Computed values

| Crystal | Symmetry | Case | observed | Functional | Remark | Result |
|---|---|---|---|---|---|---|
| beta-diarsenic tritelluride | - | (0001) in-plane biaxial strain of +1.5% | unstrained As2Te3 (C2/m): volume = 28.47 Å³/atom (diffraction) | HSE06+D3 | - | average volume per atom 27.7 A^3/atom |
| In3Te4 | R-3m | +2.25% shear strain between [11-20] and [0001] | - | r2SCAN+D3(BJ) | - | DOS within ~0.2 eV of E$_{F}$ 0.193 states/eV per atom; strain energy 0.512 meV atom⁻¹; τ$_{shear}$ 0.241 GPa |
| LiAlSiGeO$_{6}$ | P2 | (010) in-plane biaxial strain of -0.5% | - | evGW0@r2SCAN | - | theoretical smallest valence-to-conduction band gap at the same k-point 8.119 eV |
| Ag$_{2}$HfSeO$_{6}$ | R3 | at the lattice parameters of Ag$_{2}$HfTeO$_{6}$ | - | DFT-LDA | - | theoretical smallest valence-to-conduction band gap at the same k-point 0.443 eV |
| NbTiMoSe$_{6}$ | P3m1 | at the lattice parameters of NbTiMoS$_{6}$ | - | HSE06 hybrid DFT | - | DOS within ~0.2 eV of E$_{F}$ 0.277 states/eV per atom |
| TlTaF$_{8}$ | Amm2 | - | - | DFT (PBEsol) | doubtful: two programs disagree under PBEsol | refractive index at a wavelength of 193 nm 1.968; extinction coefficient κ (λ = 193 nm) 0.532 |
| La$_{2}$Ni$_{3}$ | Cmce | +2% [001] uniaxial strain, lateral dimensions fixed | - | DFT (PBEsol) | - | DOS within ~0.2 eV of E$_{F}$ 0.852 states/eV per atom; strain energy 2.272 meV atom⁻¹; uniaxial stress (tension positive) 2.135 GPa |
| Ge$_{3}$Bi$_{6}$SbAs$_{2}$ | C2/m | at the lattice parameters of Sn$_{3}$Bi$_{6}$SbAs$_{2}$ | - | r2SCAN meta-GGA | - | DOS within ~0.4 eV of E$_{F}$ 0.554 states/eV per atom |